[PET-OMAD-S (machine-learned potential)] orthorhombic HfGe₂TiO₈ (Cmm2): bulk modulus K = 218 GPa
[r²SCAN+D3(BJ)] trigonal ZrTaSeTe₃ (P3m1), -0.5% biaxial strain parallel to (0001): V/N = 27.3 A^3/atom
[r2SCAN meta-GGA] TaNbAsP (Pmm2): enthalpy of formation = -0.89 eV/atom
[r2SCAN meta-GGA] rhombohedral Ta₃MoO₆ (R3): enthalpy of formation = -2.17 eV/atom
[HISS] tetragonal Mg₂Pt₄Pd₂B (I4/mmm): calculated bandgap energy = 0.00 eV
[r²SCAN+rVV10] tetragonal ordered PdAl₀.₅Ga₀.₅ (P4/mmm) (remark: doubtful): ΔE_mix vs. Pm3̄m PdAl and Pm3̄m PdGa = 4.980 meV atom⁻¹
[DFT-LDA] chalcopyrite AgGaSe2 (I-42d): V/N = 23.9 A^3/atom; vs lab value: volume = 24.26 Å³/atom (diffraction)
[DD-RSH-CAM] monoclinic Ca₅B₃O₉F (Cm), at 6 GPa: calculated bandgap energy = 8.72 eV
[GGA-PBEsol] orthorhombic HfSnGe₂O₈ (Imm2): hole effective mass m_h* harmonically averaged over directions = 1.570 m_0, Hill-averaged shear modulus G_H = 97.92 GPa, isotropic Young's modulus in the Voigt–Reuss–Hill (VRH) scheme = 253.8 GPa, Poisson's ratio from the Hill-averaged bulk and shear moduli = 0.296, polycrystalline longitudinal sound velocity = 6.837 km s⁻¹
[r²SCAN+rVV10] trigonal Bi₂STeI₂ (P3m1): hole effective mass m_h* harmonically averaged over directions = 0.839 m_0
[BLYP] cubic CaMgLa₂ (Fm3̄m): bulk modulus K = 28 GPa
[GGA-PBEsol] trigonal RbGeAs (P3m1): Hill-averaged shear modulus G_H = 19.18 GPa, isotropic Young's modulus in the Voigt–Reuss–Hill (VRH) scheme = 48.29 GPa, elastic tensor component C11 = 69.12 GPa, elastic tensor component C12 = 19.16 GPa, elastic tensor component C13 = 19.79 GPa
[vdW-DF2] monoclinic PdSnS₄ (C2/m): V/N = 23.2 A^3/atom
[M06-SX] rhombohedral MgPt₃S₈ (R3̄m): calculated bandgap energy = 0.00 eV
[MACE-MPA-0 (machine-learned potential)] tetragonal YGeS (P4/nmm): V/N = 20.9 A^3/atom
[vdW-DF] Ca3CdO4 (Pm-3m): bulk modulus K = 106 GPa
[r²SCAN+D3(BJ)] PtSnSe4 (C2/m): calculated density = 7.223 g/cc, mean nearest-neighbour distance = 2.551 Å, average distance from Sn to its 6 nearest neighbors = 2.691 Å
[SOGGA] tetragonal Sc₂RuPt (P4/mmm): lowest optical-branch frequency at the BZ center (negative for an imaginary mode) = 130.0 1/cm
[GGA-PBEsol] rhombohedral RbBaSrTlI₆ (R3) (remark: doubtful): hole effective mass m_h* harmonically averaged over directions = 2.275 m_0
[r2SCAN meta-GGA] PtNi2Ga (P4/mmm): a-axis lattice constant = 3.661 Å, cell parameter along the c axis = 3.728 Å, calculated density = 12.70 g/cc, mean nearest-neighbour distance = 2.589 Å
[r2SCAN meta-GGA] orthorhombic Mg₂Zn₂S₃Te (Amm2) (remark: without LO-TO splitting): highest-frequency Γ mode without LO–TO splitting = 386 1/cm
[AM05] orthorhombic HgPbSe₂ (Pmc2₁) (remark: without LO-TO splitting): highest-frequency Γ mode without LO–TO splitting = 185 1/cm
[PET-OMAD-S (machine-learned potential)] trigonal rubidium tellurite (Rb₂TeO₃) (P321), +0.75% biaxial strain parallel to (0001) (remark: without LO-TO splitting): highest-frequency Γ mode without LO–TO splitting = 731 1/cm
[GGA-PBEsol] cubic YGe₃ (Pm3̄m): orientationally averaged unscreened plasma frequency = 8.433 eV, orientation-averaged ρλ product = 7.437 10⁻¹⁶ Ω m², Poisson's ratio from the Hill-averaged bulk and shear moduli = 0.321, polycrystalline longitudinal sound velocity = 4.357 km s⁻¹, aggregate shear-wave velocity V_S = 2.237 km s⁻¹, θ_D^el = 278.1 K